First-principles data

## MnScO<sub>2</sub>F (#9)
BEEF-vdW results
formation energy: -2.85 eV per atom

## Re<sub>2</sub>TcO<sub>8</sub>Cl<sub>2</sub> (#2)
r2SCAN+rVV10 results
formation energy: -1.53 eV per atom

## nickel dichloride (NiCl<sub>2</sub>) (#58)
r2SCAN+U results
theoretical least direct gap: 2.83 eV
experiment: NiCl2 (R-3m): band gap 4.7 eV (single crystal, 100 K, photoconductivity)

## Cs3Ag2O4 (Cmcm)
r²SCAN results
magnetic moment: 0.00 μB per atom

## La<sub>2</sub>RhSn<sub>4</sub> (#38)
derived from r2SCAN and from the RPA on formation and cohesion (on PBEsol's orbitals) results
excess of the RPA's formation energy over the functional's: 0.00 eV per atom

## silver tetrafluoroaurate (AgAuF<sub>4</sub>) (#12)
HSE06 results
theoretical band gap: 2.40 eV

## Tm<sub>2</sub>Pd<sub>4</sub>SnSb (#166)
PBE results
remark: 4f moments left out
magnetic moment: 0.00 μB per atom

## NaCu3Mg4O12 (Im-3)
r²SCAN results
volume: 10.6 Å³ per atom

## NiMoN<sub>2</sub> (#194)
r²SCAN results
formation energy: -0.27 eV per atom

## lutetium orthotantalate (LuTaO<sub>4</sub>) (#18)
HSE06 results
volume: 12.6 Å³ per atom
experiment: LuTaO4 (P2/c): volume 11.92 Å³/atom (diffraction)

## CsAuGa (#64)
r²SCAN results
magnetic moment: 0.00 μB per atom

## barium magnesium orthosilicate (BaMgSiO<sub>4</sub>) (#173)
r²SCAN results
volume: 15.1 Å³ per atom

## Lu<sub>3</sub>GaO<sub>6</sub> (#36)
LDA results
theoretical least direct gap: 3.38 eV

## elpasolite Rb2NaAlF6 (Fm-3m)
Slack's formula on r2SCAN's elastic constants results
lattice thermal conductivity at 300 K by Slack's formula: 4.4 W/(m K)

## Ca<sub>3</sub>Co<sub>5</sub>O<sub>10</sub> (#2)
r2SCAN+U results
volume: 10.8 Å³ per atom

## CaPtAu4 (P63mc)
r²SCAN results
density: 14.69 g/cm³
energy above competing phases: 66 meV/atom
cohesive energy: 3.99 eV/atom
states at Fermi level: 0.26 per eV per atom

## RbAg<sub>3</sub>Se<sub>2</sub> (#12)
r2SCAN+rVV10 results
shear modulus: 14 GPa
Young's modulus: 38 GPa

## UO2 (Immm)
r²SCAN results
density: 10.95 g/cm³
cohesive energy: 7.38 eV/atom
experiment: UO2 (Fm-3m): density 10980 kg/m³, cohesive energy 7.303 eV per atom (heats of formation)

## BaCuZnAs2 (P4/nmm)
r²SCAN results
magnetic moment: 0.00 μB per atom

## LiB5S2 (I422)
PBE results
density: 2.22 g/cm³
cohesive energy: 5.18 eV/atom

## Rb2NaBiF6 (Fm-3m)
r2SCAN+rVV10 results
formation energy: -2.88 eV per atom

## Tl<sub>3</sub>SbTeSe<sub>2</sub> (#8)
HSE06 results
theoretical least direct gap: 1.10 eV
theoretical band gap with spin-orbit coupling: 0.87 eV

## KCoO<sub>3</sub> (#221)
r²SCAN results
largest atomic moment: 2.37 μB
magnetisation: 0.87 T
size of the spin polarisation at Fermi level: 61 %
lead of parallel spins over the best other order: 212.6 meV per magnetic atom

## CsLaRhH5 (P4/nmm)
HSE06 results
theoretical least direct gap: 0.34 eV

## SrOs<sub>2</sub>O<sub>6</sub> (#162)
HSE06 results
theoretical band gap: 2.37 eV

## LiZnP (F-43m)
HSE06 results
formation energy: -0.65 eV per atom

## Ra₂CoMoO₆ (#225)
PBEsol+DMFT at 600 K results
magnetic ions' share of the states at the poorer edge of the gap by DMFT, taken as 0 if there is no gap or a wide band sets it: 3 %
mean lasting moment of the Co atoms by DMFT: 2.9 μB

## LiAgO (#139)
r²SCAN results
density: 5.49 g/cm³
energy above competing phases: -6 meV/atom
cohesive energy: 3.55 eV/atom

## Na2Sn3 (P4132)
r²SCAN results
magnetic moment: 0.00 μB per atom

## Mn<sub>2</sub>CrCl<sub>6</sub> (#58)
r2SCAN+U+rVV10 results
volume: 22.1 Å³ per atom

## TlAgTe (P63/mmc)
PBE results
magnetic moment: 0.00 μB per atom

## Ce<sub>3</sub>Ti<sub>2</sub>N<sub>6</sub> (#139)
r²SCAN results
theoretical least direct gap: 0.32 eV